Computed values

crystal; space group; method; result; experiment
ZnRuO4; P2/c; HSE06; "sizes of the largest moments within atomic spheres (Ru) 0.89 μB; sizes of the largest moments within atomic spheres (O) 0.14 μB"; -
In4Ag2PtBa; R-3m; r²SCAN; "absorption of a small sphere in water (400 to 700 nm) 18 μm²/μm³; absorption of a small sphere in water (700 to 1350 nm) 4.5 μm²/μm³"; -
Ni8Co3; C2/m; r²SCAN; "elastic constant (C44) 169 GPa; elastic constant (C55) 99.9 GPa; elastic constant (C66) 151 GPa; elastic constant (C15) -34.4 GPa; elastic constant (C25) -18.6 GPa; elastic constant (C35) 43.0 GPa"; -
HfGe; Pnma; HSE06; computed band gap 0.00 eV; band gap 0 eV (metallic, no gap)
Mg3MnI8; R-3m; r²SCAN+U+rVV10 shifted to the HSE06 gap; "onset of direct absorption at 1 per μm 4.21 eV; computed onset above band gap 0.43 eV; onset of direct absorption at 10 per μm 4.98 eV; direct absorption at 589 nm 0.00 per μm; efficiency of an ideal solar cell 0.5 μm thick by direct absorption 0.0 %"; -
Mg2TlKF6; P4/mmm; r²SCAN; "nearest neighbours (Mg–F) 1.99 Å; nearest neighbours (K–F) 2.80 Å; nearest neighbours (Tl–F) 2.85 Å"; -
NbCuS2; P6_3/mmc; r²SCAN; "hole mass (in the ab plane) 0.45 m_e; hole mass (along c) 12 m_e"; -
ScCo4In; P63mc; r²SCAN; states at the Fermi level 0.99 per eV per atom; -
AlGaAu; F-43m; r²SCAN; "unscreened plasma energy of free electrons 8.00 eV; lowest plasmon 15.05 eV; plasmonic quality −ε1/ε2 at 633 nm 0.72; sunlight absorbed by an opaque piece 30 %; daylight through a 10 nm film 49 %; mean interband ε2 from 800 to 2500 nm 11"; -
CuS; F-43m; r²SCAN; "interband ε2 (0.5 eV) 26; interband ε2 (0.75 eV) 9.6; interband ε2 (1 eV) 3.5; interband ε2 (1.25 eV) 1.9; interband ε2 (1.5 eV) 0.99; interband ε2 (2 eV) 0.54"; -
SrAu4; C2/m; r²SCAN; computed band gap with spin-orbit coupling 0.00 eV; -
V3Mn2Al3; Immm; r²SCAN; "wavelength (dip in reflectance) 420 nm; reflectance (dip in reflectance) 49 %"; -
SnSrTeO6; P-31c; r²SCAN; energy of formation -1.96 eV per atom; -
SnPdSe; Pca2_1; r²SCAN; states at Fermi level with spin-orbit coupling 0.04 per eV per atom; -
Mg2Ni3In2; R-3m; r²SCAN; "absorption of a small sphere in water (400 to 700 nm) 20 μm²/μm³; absorption of a small sphere in water (700 to 1350 nm) 5.5 μm²/μm³"; -
SnAgLa2Se5; Cmc2_1; r²SCAN+rVV10; states at the Fermi level 0.34 per eV per atom; -
CeDyS3; Pnma; r²SCAN; "shear modulus 39.1 GPa; Young's modulus 101 GPa; Poisson ratio 0.29; density 5.79 g/cm³; hydrostatic bulk modulus 77.8 GPa; universal anisotropy index 0.41"; density 5.98 g/cm³ (Gd2S3 type, X-ray density, X-ray diffraction)
Mn2BiO6; P-31m; r²SCAN+U; "mean Bader charge (Bi) 2.39 e; mean Bader charge (Mn) 2.02 e; mean Bader charge (O) -1.07 e"; -
LaYCuSi3; Fmmm; r²SCAN; "field gradient Vzz (Cu) 0.81 ×10²¹ V/m²; field gradient's asymmetry (Cu) 0.35; quadrupole coupling size (Cu) 4.30 MHz; highest NQR line (Cu) 2.19 MHz"; -
CuIr2; P-3m1; r²SCAN; "interband ε2 (3 eV) 16; interband ε2 (5 eV) 6.8"; -
FeRh5Cu2; I4/mmm; r²SCAN; bulk modulus 225 GPa; -
K2Mn(SO4)F3; P21/c; r²SCAN+U; "energy above hull 0.0 meV/atom; density 2.88 g/cm³"; K2Mn(SO4)F3 (Pbcn): density 2.87 g/cm³ (single crystal, X-ray density)
PtRh6Co; P4/mmm; r²SCAN; "plasma frequency 4.99 eV; rms Fermi velocity 3.61 ×10⁵ m/s; resistivity times mean free path 7.93 ×10⁻¹⁶ Ω m²; lowest plasma frequency 3.86 eV; highest plasma frequency 5.46 eV; resistivity times mean free path along best axis 6.91 ×10⁻¹⁶ Ω m²"; -
Sn2GaMg3; C2/c; r²SCAN; "electrons per atom (filled shells, Ga 4s) 1.6; band centre from the Fermi level (filled shells, Ga 4s) -5.71 eV; electrons per atom (filled shells, Ga 4p) 2.6; band centre from the Fermi level (filled shells, Ga 4p) -2.99 eV; electrons per atom (filled shells, Sn 5s) 1.7; band centre from the Fermi level (filled shells, Sn 5s) -7.14 eV"; -